Computed values

Calculations on C8H8BrNO2 (P2_1) (at 4 GPa) with MACE-MPA-0+D3(BJ) (machine-learned potential) yield an average volume per atom of 9.4 Å^3/atom. When C8H8BrNO2 (P21) at ambient pressure is measured, the volume is 10.97 Å³/atom (296 K, diffraction).